Calculated properties

As measured, ZnSnSb2 (I-42d) has a band gap of 0.4 eV. When zinc tin antimonide (I-42d, No. 122) is calculated with HSE, the calculated electronic band gap is 0.50 eV.
When BaCaCdTe3 (Cmcm) is calculated with r2SCAN0, the calculated electronic band gap is 3.14 eV.
When V2SiO5 (I41/amd, No. 141) (uniaxially strained by -3% along [001]) is calculated with HSE, the calculated electronic band gap is 2.27 eV.
When Al2Ga2Te3S3 (Cm, No. 8) is calculated with PBE0, the calculated electronic band gap is 2.44 eV.